Computed values

r²SCAN run on TiCuGa2 in P4/mmm finished: formation energy = -0.29 eV per atom
r²SCAN run on RhPd23Sb12Te12 in R3, #146 finished: density = 9.05 g/cm³, energy above competing phases = 17 meV/atom, cohesive energy = 3.68 eV/atom, states at Fermi level = 0.49 per eV per atom
r²SCAN+U run on Mn2Te3O8 in C2/c, (110) surface finished: ionization energy = 5.40 eV
r²SCAN run on Mn-Fe-Al compound Mn2Fe3Al4 in I4/mmm, #139 finished: formation energy = -0.22 eV per atom
HSE06+D3 run on Sn4GeTe4Se in R3m finished: formation energy = -0.28 eV per atom
GGA-PBEsol run on Ru3Si (ruthenium silicide) in P4/mmm, #123 finished: formation energy = -0.27 eV per atom
r²SCAN run on Ca2AlTaO6 in P21/c finished: magnetic moment = 0.00 μB per atom
r²SCAN run on Cs-K-Au compound Cs4K2Au in I4/mmm, #139 finished: bulk modulus = 3 GPa
r²SCAN run on LaNbO4 (lanthanum niobium oxide) in I4_1/a, #88 finished: electronic permittivity = 4.33, lowest optical vibration at Γ = 88 cm⁻¹, highest vibration at Γ, with the longitudinal shift = 822 cm⁻¹
r²SCAN run on Sc2ZrOs2Cd in P-3m1 finished: density = 10.30 g/cm³, energy above competing phases = 115 meV/atom, cohesive energy = 5.59 eV/atom, states at Fermi level = 0.54 per eV per atom
r²SCAN run on Co-Ir compound Co5Ir4 in I4/mmm, #139, (100) face finished: surface energy = 2.41 J/m²
r²SCAN run on Sr-Hg-Tl compound Sr3Hg2Tl in Cmmm, #65 finished: magnetic moment = 0.00 μB per atom
r²SCAN+rVV10 run on Zr4GeTe5 in C2/m, #12 finished: shear modulus = 24 GPa, Young's modulus = 60 GPa
r²SCAN run on Ca2Ga2GeO7 in P2_1, #4 finished: formation energy = -2.49 eV per atom
DD-RSH-CAM with spin-orbit coupling run on ordered Ga0.75Al0.25N in Cm, #8 finished: calculated band gap = 4.26 eV; vs experiment: Ga0.75Al0.25N (alloy): optical gap = 4.2 eV (film, nanostructure, 10 K, approximate absorption edge, waveguide layer in GaN quantum dot heterostructure, photoluminescence excitation)
G₀W₀@r²SCAN run on ordered BeSn0.5Si0.5P2 in I-4, #82 finished: calculated band gap by G0W0 = 1.87 eV
a learned potential, harmonic, on a structure that the potential relaxed and DFT didn't run on alpha-quartz SiO2 in P3_221, #154 finished: lowest optical phonon at Γ (negative if imaginary) by a learned potential = 134 cm⁻¹, highest phonon at Γ without the LO shift by a learned potential = 1179 cm⁻¹, lowest phonon among the waves that double the cell (negative if imaginary) by a learned potential = 55 cm⁻¹, most imaginary phonon (negative, or 0 if there is none) by a learned potential = 0 cm⁻¹, top of the phonon spectrum by a learned potential = 1264 cm⁻¹, mean phonon frequency by a learned potential = 575 cm⁻¹; vs experiment: highest zone-centre phonon = 1157 cm⁻¹ (1.5 K, infrared reflectivity fit)
r²SCAN run on Sc2Ti2O7 (scandium titanium oxide) in C2/m, #12 finished: depth of the self-trapped electron's level = 1.32 eV, electron self-trapping energy = 0.56 eV, self-trapping energy of an electron on a metal or metalloid = 0.56 eV
r²SCAN run on Mn-Fe-Al compound Mn4FeAl5 in P4/mmm, #123 finished: largest atomic moment = 3.15 μB, magnetisation = 0.00 T, size of the spin polarisation at Fermi level = 0.00 %, lead of parallel spins over the best other order = -40 meV per magnetic atom
r²SCAN+DMFT at 600 K with a fixed double counting, paramagnetic run on MnCo7 in Fm-3m, double counting: fixed, kelvin: 600 finished: paramagnet's gap by DMFT = 0.0 eV, largest instantaneous local moment along one axis by DMFT = 2.97 μB
r²SCAN run on WGe2 (tungsten germanide) in I4/mmm, #139 finished: formation energy = 0.13 eV per atom
r²SCAN run on Ag2CuSbS4 in I-42m, #121, (110) face finished: surface energy = 0.33 J/m²
r²SCAN run on Al7IrW12O48 (aluminum iridium tungsten oxide) in P1, #1 finished: formation energy = -2.49 eV per atom
BEEF-vdW, on RPBE's structures run on Hf3Si2 in P4/mbm, (211) surface finished: adsorption energy of H by BEEF-vdW = -1.10 eV
r²SCAN run on ordered inverse spinel Mg2SnO4 in P4_122, #91 finished: formation energy = -2.51 eV per atom
HSE run on AlSe (aluminum selenide) in P6_3/mmc, #194 finished: calculated least direct gap = 2.96 eV, calculated band gap with spin-orbit coupling = 1.79 eV
r²SCAN run on Ta-In compound Ta3In in P4/mmm, #123, (001) face (remark: on the Ta side of (001), with the saddle 0.51 eV below the gas) finished: barrier to splitting gaseous H2O in r2SCAN = 0.00 eV
r²SCAN run on Sm3GaC in Pnma, (101) surface finished: surface energy = 1.08 J/m²
r²SCAN run on RbPrO2 (rubidium praseodymium oxide) in R-3m, #166, (10-17) face finished: surface energy = 0.59 J/m²
r²SCAN+rVV10 run on Li2Pd2H in P4/mmm finished: elongation of the equilibrium shape = 1, flatness of the equilibrium shape = 1.07, mean surface energy of the equilibrium shape = 1.12 J/m², formation energy of a 5 nm particle = -0.264 eV per atom, sphericity of the equilibrium shape = 0.93, share of the equilibrium shape on {001} = 9.2 %
r²SCAN run on NdPdSn in P-62m finished: formation energy = -0.97 eV per atom
r²SCANh run on half-Heusler HfNiSn in F-43m, #216 finished: calculated least direct gap = 1.78 eV, calculated band gap with spin-orbit coupling = 0.70 eV, density = 10.60 g/cm³, energy above competing phases = -223 meV/atom; vs experiment: band gap = 0.22 eV (half-Heusler, approximate, undoped), density = 10.5 g/cm³ (AgAsMg type, powder, X-ray density)